DFT results

When MnFe2Pd3 (space group P4/mmm) (on the lattice of MnFe2Ni3) is calculated with PBE, the net spin moment is 1.35 μB per atom. We ran WC on cubic perovskite RuSrO$_3$ and found that its net spin moment is 0.28 μB per atom. In the lab, RuSrO3 (Pnma) shows a saturation moment per atom of 0.32 μB. When MoCrO$_6$ (space group P4/mmm) is calculated with PBE (remark: doubtful), the net spin moment is 0.04 μB per atom. When Fe$_2$V$_3$Sr$_5$O$_{15}$ (space group P$\bar{3}$m1) is calculated with r2SCAN, the net spin moment is 0.36 μB per atom. When FeCo (space group R-3m) is calculated with PBEsol, the net spin moment is 2.10 μB per atom. As measured, FeCo (CsCl type (B2), Pm-3m) has a saturation moment per atom of 2.35 μB (atomically ordered). We ran PBEsol on PdPt$_2$Co$_3$ (space group P4/mmm) (-1.6% uniaxial strain along [110]) and found that its net spin moment is 1.10 μB per atom. We ran PBEsol on TiVO4 (space group Pnc2) (-3% uniaxial strain along [001]) and found that its net spin moment is 0.17 μB per atom. When face-centered cubic Co is calculated with PW91, the net spin moment is 1.66 μB per atom. Measurements on Co (Fm-3m) find a saturation moment per atom of 1.7 μB (fcc, approximate value). We ran HSEsol on VTaNb$_2$O$_8$ (space group Cmm2) (remark: not the ground state) and found that its net spin moment is 0.33 μB per atom. When HgIr$_4$Mn$_2$Ge (space group R$\bar{3}$m) (+1.5% biaxial strain in the (0001) plane) is calculated with PBEsol, the net spin moment is 1.02 μB per atom. When MnTi$_2$Ca$_2$O$_8$ (space group C2/m) (+2% biaxial strain in the (001) plane, other dimensions held) is calculated with PBEsol, the net spin moment is 0.23 μB per atom. When Heusler MnNi$_2$Sb (space group Fm$\bar{3}$m) is calculated with WC, the net spin moment is 1.00 μB per atom. When it is measured, the saturation moment per atom is 0.8175 μB (low-temperature magnetization).